Computed values

Na2CrF4 (No. 14)
functional: r²SCAN+U
volume: 12.6 Å³/atom
experiment: volume = 12.92 Å³/atom (diffraction)